{"compound": "trigonal Hg₆S₃Se₂Te", "space_group": "P3m1, trigonal", "system": "point defect P_S (site 3 of 3), 16.7% P doping", "method": "PBEsol+D3(BJ)", "remark": "doubtful", "net spin magnetic moment per cell [Bohr magnetons]": 0.237, "largest local magnetic moment (spin contribution) [Bohr magnetons]": 0.036}
{"compound": "monoclinic ordered Na₀.₂₅Li₀.₇₅H₂N", "space_group": "C2, monoclinic", "method": "PET-OMAD-S (machine-learned potential)", "ω_max(Γ) of the simulation cell [1/cm]": 3392}
{"compound": "beta-Ge₃N₄", "system": "point defect Al_Ge, on 1 of 12 sublattice sites", "method": "PBEsol", "energy of substitution [eV]": -1.07}
{"compound": "monoclinic SSeSn", "space_group": "P2₁/m, monoclinic", "system": "2D sheet, 2 ML", "method": "r2SCAN+D3(BJ)", "calculated energy gap [eV]": 1.18, "experiment": "SSeSn (alloy, P-3m1): band gap 1.59 eV (nanostructure, diffuse reflectance)"}
{"compound": "orthorhombic AlLi₅O₄", "space_group": "Pmmn, orthorhombic", "system": "(0 1 0)-oriented surface, 12.8 Å thick film", "method": "PBEsol", "ionization potential (IP) [eV]": 4.94}
{"compound": "trigonal N₆Nb₂TaV₃", "space_group": "P31m, trigonal", "method": "PET-MAD-S 1.6 (machine-learned potential)", "B0 [GPa]": 232}
{"compound": "Ni", "system": "(1 1 1)-oriented surface, 4.0 Å thick film", "method": "PBE", "remark": "doubtful: it includes the strain energy of another functional's geometry", "specific surface energy [J/m^2]": 1.90, "experiment": "Ni (fcc, Fm-3m): mean surface energy 1.8 J/m²"}
{"compound": "rhombohedral AuPt", "space_group": "R3̄m, rhombohedral", "system": "(101̄0)-oriented surface, 5.7 Å thick film", "method": "r2SCAN", "DOS within ~0.2 eV of EF [states/eV per atom]": 0.964}
{"compound": "NaCl-type SYb", "system": "(0 0 1)-oriented surface, 14.1 Å thick film", "method": "HSEsol", "remark": "4f levels left out", "electron affinity [eV]": 2.90}
{"compound": "tetragonal GeSiW", "space_group": "I4mm, tetragonal", "system": "(1 1 0)-oriented surface, 9.2 Å thick film", "method": "PBEsol", "vacuum work function [eV]": 4.44}
{"compound": "trigonal CClGa", "space_group": "P3̄m1, trigonal", "method": "LDA", "DOS within ~0.2 eV of EF [states/eV per atom]": 0.119}
{"compound": "Co4NiPt3B4", "space_group": "Amm2", "method": "PBEsol", "largest local magnetic moment (spin contribution) [Bohr magnetons]": 1.383}
{"compound": "monoclinic ordered Sb₂Te₁.₂₅S₁.₇₅", "space_group": "Pm, monoclinic", "method": "r2SCAN+rVV10", "remark": "doubtful: it includes the strain energy of another functional's geometry", "formation energy from the elements [eV/atom]": -0.22}
{"compound": "6R-S₂Ta", "space_group": "R3m, rhombohedral", "system": "point defect V_S[0] (site 3 of 4), 24-atom supercell", "method": "r2SCAN+rVV10", "DOS within ~0.4 eV of EF [states/eV per atom]": 0.506}
{"compound": "tetragonal AgCuTi₂", "space_group": "P4mm, tetragonal", "system": "point defect Sc_Ti (next to 2 Ag, 4 Cu and 8 Ti), on 1 of 16 sublattice sites", "method": "PBEsol", "energy of substitution [eV]": 0.17}
{"compound": "CaNi2Si2", "space_group": "I4/mmm", "system": "(100) surface, 7.9 Å film", "method": "PBEsol", "vacuum work function [eV]": 4.15}